{"formula": "ScAu₅", "sg": "P4/mmm", "xc": "PET-OMAD-S (machine-learned potential)", "average volume per atom [Å3/atom]": 17.5}
{"formula": "SnZnS₂", "sg": "P3m1", "xc": "N12-SX", "calculated minimum direct band gap [eV]": 1.988}
{"formula": "Al3Ga", "sg": "Pm-3m", "xc": "r2SCAN", "average volume per atom [Å3/atom]": 16.1}
{"formula": "Pt₂AuMg₃", "sg": "P4/mmm", "case": "at 3 GPa", "xc": "r2SCAN", "remark": "without LO-TO splitting", "ω_max(Γ) [cm-1]": 329}
{"formula": "chalcopyrite silver aluminum selenide", "case": "+2% uniaxial strain along [001]", "xc": "B1WC", "calculated VBM–CBM gap [eV]": 2.21, "measured": "unstrained AgAlSe2 (I-42d): band gap 2.55 eV"}
{"formula": "HfNb₂", "sg": "Cmcm", "xc": "r2SCAN", "density of electronic states g(E) within roughly 0.2 eV on either side of the Fermi level [states/eV per atom]": 1.262}
{"formula": "Ta4CuNi2", "sg": "Cmmm", "xc": "PET-OMat-S (machine-learned potential)", "lowest zone-center optical phonon frequency (negative if imaginary) [cm-1]": 90.70}
{"formula": "W3CrSi2C6", "sg": "P3m1", "xc": "PBEsol", "E_form [eV/atom]": 0.38}
{"formula": "Y₂ZnIn", "sg": "Amm2", "xc": "PBEsol", "Poisson's ratio (Voigt–Reuss–Hill average)": 0.265, "longitudinal sound speed in the polycrystalline material [km s⁻¹]": 4.250, "isotropic aggregate V_S [km s⁻¹]": 2.404, "Debye temperature (elastic) [K]": 273.6}
{"formula": "Mg₈SeSTe₆", "sg": "Pm", "xc": "HSE06", "calculated VBM–CBM gap [eV]": 3.25}
{"formula": "Zn₂Si₂As₃P", "sg": "C2", "xc": "PBEsol", "remark": "doubtful", "⟨ε_∞⟩": 12.38, "n_∞ (orientational average)": 3.518}
{"formula": "SnGeSi8", "sg": "Cm", "xc": "N12", "hole effective mass (harmonic mean over directions) [m0]": 0.215}